half-Heusler ZrNiSn (F-43m) / r2SCAN+rVV10 / single-crystal elastic constant C33 264 GPa / single-crystal elastic constant C44 74.9 GPa / single-crystal elastic constant C66 74.9 GPa
chalcopyrite CuInSe2 (I-42d) / HSE06 / isotropic shear modulus 23.7 GPa / isotropic Young's modulus 62.4 GPa / ν_iso 0.318 / single-crystal elastic constant C11 75.1 GPa / single-crystal elastic constant C12 47.0 GPa / single-crystal elastic constant C13 47.9 GPa [lab value: shear modulus 21.81 GPa (polycrystal, 295 K, from pulse-echo speeds of sound), Young's modulus 68.8 GPa (chalcopyrite, ultrasound), Poisson's ratio 0.35 (polycrystal, 295 K, from pulse-echo speeds of sound)]
Co2TiGa (Fm-3m) / PBE / unit cell dimension a 5.834 Å [lab value: a = 5.844 Å (diffraction)]
bcc elemental rubidium / r2SCAN / cell volume per atom 94.8 Å^3/atom [lab value: volume 88.14 Å³/atom (77 K, diffraction)]
rock salt thorium monosulphide / r2SCAN+D4 / cell volume per atom 23.2 Å^3/atom [lab value: volume 22.80 Å³/atom (diffraction)]
copper thiocyanate (CuSCN) (Pbca) / r2SCAN / cell volume per atom 16.1 Å^3/atom [lab value: volume 16.53 Å³/atom (diffraction)]
Mn4Nb2O9 (P-3c1) / RPBE (remark: in its own antiferromagnetic order) / magnetization M 0.00 μB/atom
ilmenite NaBiO3 (R-3), on the r2SCAN structure / DD-RSH-CAM with spin-orbit coupling / calculated minimum direct band gap 3.96 eV